Simulation summary

1. CaIr2Ga2 (space group P4/mbm): r2SCAN volume per atom 16.2 A^3/atom
2. TiSb3P (space group Pm): PBEsol volume per atom 23.3 A^3/atom
3. Ni2Pd4Ge3 (space group Amm2), +2% (001) biaxial strain: PBEsol volume per atom 14.0 A^3/atom
4. In2Ga2STe5 (space group Cm), +4.5% biaxial strain in the (100) plane: r2SCAN volume per atom 35.5 A^3/atom
5. Nb3W3Mo2 (space group Cmm2): MACE-MPA-0 (machine-learned potential) volume per atom 16.7 A^3/atom
6. Cs3RbS2 (space group P-4m2): SCAN+rVV10 volume per atom 42.8 A^3/atom
7. bismuth sulfide (space group P31c), -1.6% (0001) biaxial strain: PET-OMAD-S (machine-learned potential) volume per atom 24.3 A^3/atom [measured: unstrained Bi2S3 (Pnma): volume = 25.36 Å³/atom (diffraction)]
8. Zr3Pd2NiAl3 (space group P-62m), -0.5% axial strain in the [11-20] direction: SevenNet-0 (machine-learned potential) (remark: doubtful: it relaxed to a cell whose proportions differ from the given one's by over 8%) volume per atom 17.4 A^3/atom
9. TlCu2InCl6 (space group R-3): HSE06 volume per atom 28.5 A^3/atom
10. FePt2Ni (space group Pmmm): vdW-DF-cx volume per atom 13.3 A^3/atom
11. Pt3Se4 (space group R-3m), P = 1 GPa: PBEsol volume per atom 19.2 A^3/atom
12. Gd2BiO2 (space group I4/mmm): PBEsol volume per atom 20.2 A^3/atom